DFT results

In the lab, CaZn2P2 (P-3m1) shows an ionisation energy of 5 eV (powder, photoelectron yield spectroscopy).
Q: What does vdW-DF2 give for the (10-11) surface of CaZn2P2 [P-3m1] (12.3 Å film)?
A: The ionization energy is 5.11 eV.

Task: estimate the rev-vdW-DF2 result for a 2D sheet of PtTe₂ [#186] (1 layer thick).
Answer: ionization energy 4.70 eV

Task: estimate the DFT-r2SCAN result for the In₂GaAsSb₂(100) surface [#119] (film thickness 6.6 Å).
Answer: ionization energy 4.77 eV

Q: What does DFT-HSE06 give for the Cs₂IrOCl₅(001) surface [#63] (film thickness 8.6 Å)?
A: The ionization energy is 7.21 eV.

Q: What does rev-vdW-DF2 give for a sheet of Ga2SeS [P-3m1] (2 layers)?
A: The ionization energy is 6.02 eV.

Q: What does DFT-r2SCAN give for a 2D sheet of PbGeI₄ [#12] (3-layer)?
A: The ionization energy is 6.23 eV.

Task: estimate the DFT (LDA) result for the (100) surface of PbSn2S2Se [Cmc21] (11.3 Å film).
Answer: ionization energy 4.74 eV

Q: What does DFT-r2SCAN give for the V(S)⁰ defect (next to 3 Hf) in a sheet of Hf₂TiS₄Se₂ (simulation box of 27 atoms)?
A: The ionization energy is 5.36 eV.

Task: estimate the DFT-r2SCAN result for the BaMg₂O₃(100) surface [#71] (film thickness 8.9 Å).
Answer: ionization energy 4.40 eV

Task: estimate the HISS result for a neutral Ra vacancy in a sheet of RaGa2Br6 (36-atom cell).
Answer: ionization energy 6.56 eV

Task: estimate the DFT (LDA) result for the (100) surface of MgHg2Te3 [Cmc21] (6.9 Å film).
Answer: ionization energy 5.76 eV

Q: What does DFT-r2SCAN give for the Cd₂HgSSe₂(010) surface [#36] (film thickness 3.7 Å)?
A: The ionization energy is 5.74 eV.

Task: estimate the HSE03 result for a 2D sheet of InCl₃.
Answer: ionization energy 9.01 eV

Q: What does DFT-r2SCAN give for a (100)-oriented slab of Fr₄OCl₂ (approximately 14 Å thick, indexed in the ordered unit cell, with Cs on the outermost Fr sites)?
A: The ionization energy is 2.11 eV.

Task: estimate the DFT (LDA) result for the AgCuHgSiS₄(100) surface [#82] (film thickness 5.5 Å).
Answer: ionization energy 5.92 eV

Task: estimate the DFT-r2SCAN result for the cotunnite-type MnF₂(001) surface [#62] (film thickness 3.4 Å) (remark: not the ground state).
Answer: ionization energy 6.01 eV

Task: estimate the HSE12 result for the CdO(0001) surface [#194] (film thickness 9.5 Å) (remark: doubtful: this k-mesh is coarse for a metal).
Answer: ionization energy 6.19 eV

Experiment gives Nb2O5 (phase not stated) an ionisation energy of 7.79 eV.
Q: What does DFT-PBEsol give for the R-Nb₂O₅(010) surface [#12] (film thickness 9.6 Å)?
A: The ionization energy is 6.29 eV.

Task: estimate the DFT-r2SCAN result for the KRhTe₂(101̄0) surface [#164] (film thickness 17.7 Å).
Answer: ionization energy 4.03 eV

Q: What does DFT-PBEsol give for the Mo₂RuTe₄(010) surface [#2] (film thickness 13.9 Å)?
A: The ionization energy is 4.65 eV.

Task: estimate the DFT-r2SCAN result for a 2D sheet of Si₂Se [#63] (3-layer).
Answer: ionization energy 4.77 eV

Q: What does DFT-PBEsol give for the (100) surface of Sr2ZnSb2 [Cmc21] (9.2 Å film)?
A: The ionization energy is 3.75 eV.

Q: What does DFT-PBEsol give for the MgSi₂O₅(001) surface [#63] (film thickness 4.8 Å)?
A: The ionization energy is 7.12 eV.

Q: What does DFT-PBEsol give for the (11-20) surface of RbLi2AcBi2 [P-3m1] (7.3 Å film)?
A: The ionization energy is 3.44 eV.